We ran optB88-vdW on ZrRhBi (F-43m) and found that its average volume per atom is 22 Å³/atom.

When tetragonal AlGaCu$_2$Te$_4$ (I-4) is calculated with PET-OMAD-S+D3(BJ) (machine-learned potential), the average volume per atom is 26 Å³/atom.

We ran DFT-LDA on triclinic ordered GaSe$_{0.75}$S$_{1.25}$ (P1) (under biaxial strain of +2.4% in the (001) plane) and found that its average volume per atom is 22 Å³/atom.

When rhombohedral InLiTe$_2$ (R-3m) is calculated with r2SCAN meta-GGA, the average volume per atom is 27 Å³/atom.

When V2In (I4/mmm) (+3% uniaxial strain along [001]) is calculated with vdW-DF-cx, the average volume per atom is 16 Å³/atom.

We ran SCAN+rVV10 on Ba3MgTe4 (Pm-3m) and found that its average volume per atom is 40 Å³/atom.

We ran MACE-MPA-0 (machine-learned potential) on rhombohedral Al$_4$GaPSb$_4$ (R3m) (under biaxial strain of +1% in the (0001) plane) and found that its average volume per atom is 28 Å³/atom.

We ran DFT (PBEsol) on rhombohedral ZnCd$_4$S$_4$Se (R3m) (under biaxial strain of +1.2% in the (0001) plane) and found that its average volume per atom is 25 Å³/atom.

We ran MACE-MPA-0 (machine-learned potential) on tetragonal Ba$_2$KSbO (P4/mmm) and found that its average volume per atom is 31 Å³/atom.

When AgGaSe2O8 (C2/m) is calculated with PET-MAD-S 1.6 (machine-learned potential), the average volume per atom is 13 Å³/atom.

When trigonal Zn$_8$S$_3$SeTe$_4$ (P3m1) is calculated with r2SCAN meta-GGA, the average volume per atom is 24 Å³/atom.

We ran AM05 on trigonal Al$_2$In$_4$P$_3$Sb$_3$ (P3m1) and found that its average volume per atom is 28 Å³/atom.

We ran rVV10 on monoclinic GaBrI$_2$ (C2/m) (under 4.5 GPa) and found that its average volume per atom is 32 Å³/atom.

When PbBiVO5 (P-1) is calculated with DFT (PBEsol), the average volume per atom is 16 Å³/atom.

When α-Bi (under biaxial strain of +0.8% in the (11-20) plane) is calculated with HSE12, the average volume per atom is 37 Å³/atom. When unstrained Bi (R-3m) is measured, the volume is 35.39 Å³/atom (diffraction).

We ran DFT (PBEsol) on SrAl2C2 (P-3m1) and found that its average volume per atom is 14 Å³/atom.

We ran r2SCAN meta-GGA on In7P2As3Sb2 (R3m) and found that its average volume per atom is 30 Å³/atom.

When Ca2MgS3 (P-3m1) is calculated with DFT (PBEsol), the average volume per atom is 21 Å³/atom.

We ran HSE06 hybrid DFT on monoclinic ordered GaAs$_{0.8}$Sb$_{0.2}$ (Cm) and found that its average volume per atom is 24 Å³/atom.

We ran MACE-MPA-0+D3(BJ) (machine-learned potential) on monoclinic ordered InTe$_{0.5}$Se$_{0.5}$ (Cm) and found that its average volume per atom is 33 Å³/atom.

When triclinic Sn$_2$Ba$_4$SeS$_7$ (P1) is calculated with optB88-vdW, the average volume per atom is 31 Å³/atom.

We ran HSE06 hybrid DFT on stannite CdCu$_2$GeTe$_4$ (+1.6% uniaxial deformation along [001]) and found that its average volume per atom is 29 Å³/atom.

We ran DFT-LDA on rhombohedral AgGeP (R3m) and found that its average volume per atom is 18 Å³/atom.

When rhombohedral GaNbBr$_6$ (R-3) is calculated with r2SCAN meta-GGA, the average volume per atom is 32 Å³/atom.